Computed values

CaTiF6 (space group Fm-3m, cubic); MS0; average volume per atom: 17.8 Å³/atom; vs measured: CaTiF6 (R-3m): volume 16.99 Å³/atom (diffraction)
AlGaS2Se (space group Cm, monoclinic); LDA; average volume per atom: 21.4 Å³/atom
RhAl3 (space group Pmmn, orthorhombic); PBEsol; average volume per atom: 14.3 Å³/atom
Rb2Pt (space group Fm-3m); LDA; average volume per atom: 36.0 Å³/atom